Calculated properties

Within AM05, PdCuAl2 [Fm-3m] (remark: without LO-TO splitting) is found to have a highest-frequency Γ mode without LO–TO splitting of 300 cm⁻¹.

Ge5Si3 [R3m] was studied in DFT-PBEsol (remark: without LO-TO splitting), where its highest-frequency Γ mode without LO–TO splitting equals 400 cm⁻¹.

Within DFT-r2SCAN, Ca2STe [R3m] (remark: without LO-TO splitting) is found to have a highest-frequency Γ mode without LO–TO splitting of 257 cm⁻¹.

Within DFT-PBEsol, orthorhombic FeNbV [No. 74] (biaxially strained by -1.2% in the (010) plane) (remark: without LO-TO splitting) is found to have a highest-frequency Γ mode without LO–TO splitting of 394 cm⁻¹.

Within DFT-r2SCAN, B20 CoSi [P213] (+3% uniaxial strain along [111]) (remark: without LO-TO splitting) is found to have a highest-frequency Γ mode without LO–TO splitting of 438 cm⁻¹. Experimentally, unstrained CoSi (B20 cubic, P213) has a highest zone-centre phonon of 423.4 cm⁻¹ (single crystal, 40 K, inelastic neutron scattering).

Within PET-OMAD-S (machine-learned potential), MoCu [P4/mmm] (remark: without LO-TO splitting) is found to have a highest-frequency Γ mode without LO–TO splitting of 247 cm⁻¹.

YCr2SiP [I4mm] was studied in DFT-r2SCAN (remark: not the ground state; without LO-TO splitting), where its highest-frequency Γ mode without LO–TO splitting equals 388 cm⁻¹.

hexagonal Fe₃N [No. 182] was studied in DFT-PBEsol (remark: without LO-TO splitting), where its highest-frequency Γ mode without LO–TO splitting equals 603 cm⁻¹.

tetragonal AlCuSe₄Sn [No. 82] (biaxially strained by +2% in the (001) plane) was studied in DFT-r2SCAN (remark: without LO-TO splitting), where its highest-frequency Γ mode without LO–TO splitting equals 341 cm⁻¹.

MnCu2Ga [P4/mmm] was studied in DFT-PBEsol (remark: not the ground state; without LO-TO splitting), where its highest-frequency Γ mode without LO–TO splitting equals 272 cm⁻¹.

Within MACE-MPA-0 (machine-learned potential), rhombohedral MgPb₃S₂Se₂ [No. 166] (remark: without LO-TO splitting) is found to have a highest-frequency Γ mode without LO–TO splitting of 253 cm⁻¹.

Within rev-vdW-DF2, monoclinic BrCl₂HRb₄ [No. 10] (remark: without LO-TO splitting) is found to have a highest-frequency Γ mode without LO–TO splitting of 458 cm⁻¹.

tetragonal CuGaTe₄Zn₂ [No. 121] (biaxially strained by +0.8% in the (100) plane) was studied in Hartree-Fock (remark: without LO-TO splitting), where its highest-frequency Γ mode without LO–TO splitting equals 205 cm⁻¹.

Within DFT-r2SCAN, tetragonal AgAl₂NaS₄ [No. 82] (remark: without LO-TO splitting) is found to have a highest-frequency Γ mode without LO–TO splitting of 446 cm⁻¹.

Within PET-OMAD-S (machine-learned potential), monoclinic AsGaInSb [No. 9] (remark: without LO-TO splitting) is found to have a highest-frequency Γ mode without LO–TO splitting of 242 cm⁻¹.

tetragonal Ni₂Si₂Ta [No. 139] was studied in DFT (LDA) (remark: without LO-TO splitting), where its highest-frequency Γ mode without LO–TO splitting equals 568 cm⁻¹.

Within DFT-r2SCAN, tetragonal AlAuSe₂ [No. 84] (remark: without LO-TO splitting) is found to have a highest-frequency Γ mode without LO–TO splitting of 428 cm⁻¹.

Within DFT-r2SCAN, tetragonal Al₂BiCuSe₂ [No. 119] (remark: without LO-TO splitting) is found to have a highest-frequency Γ mode without LO–TO splitting of 368 cm⁻¹.

trigonal Ca₂F₆Sr [No. 162] was studied in DFT-HSE06 (remark: without LO-TO splitting), where its highest-frequency Γ mode without LO–TO splitting equals 385 cm⁻¹.

Within DFT-PBEsol, monoclinic Ag₂Cu₃Pt [No. 10] (lattice parameters set to NiAg₂Cu₃ values) (remark: without LO-TO splitting) is found to have a highest-frequency Γ mode without LO–TO splitting of 265 cm⁻¹.

rhombohedral Ca₂Ga₃Ru [No. 166] was studied in DFT-PBEsol (remark: without LO-TO splitting), where its highest-frequency Γ mode without LO–TO splitting equals 242 cm⁻¹.

monoclinic CaI₆Pb₂ [No. 12] was studied in r²SCAN+rVV10 (remark: without LO-TO splitting), where its highest-frequency Γ mode without LO–TO splitting equals 188 cm⁻¹.

Within PET-OMat-S (machine-learned potential), monoclinic AsBe₂P₃Si₂ [No. 5] (remark: without LO-TO splitting) is found to have a highest-frequency Γ mode without LO–TO splitting of 585 cm⁻¹.

tetragonal CaCdK₂Sb₂ [No. 115] (under uniaxial strain of +1.2% in the [100] direction) was studied in PET-MAD-S 1.6 (machine-learned potential) (remark: without LO-TO splitting), where its highest-frequency Γ mode without LO–TO splitting equals 204 cm⁻¹.